crystal  space group  system  theory  cell volume per atom [A^3/atom]  observed
W3Ti2Si2C7  No. 160  +2% strain applied along the [0001] axis  DFT-r2SCAN  12.3  -
Ta2WSnS8  No. 8  under 1 GPa pressure  rev-vdW-DF2  19.5  -
C7H3ClN2O2  No. 2  +2.25% (001) biaxial strain  r2SCAN+D3(BJ)  12.6  unstrained C7H3ClN2O2 (P-1): volume 12.91 Å³/atom (294 K, diffraction)
Ni2AgSn2  No. 156  -  OFR2  16.7  -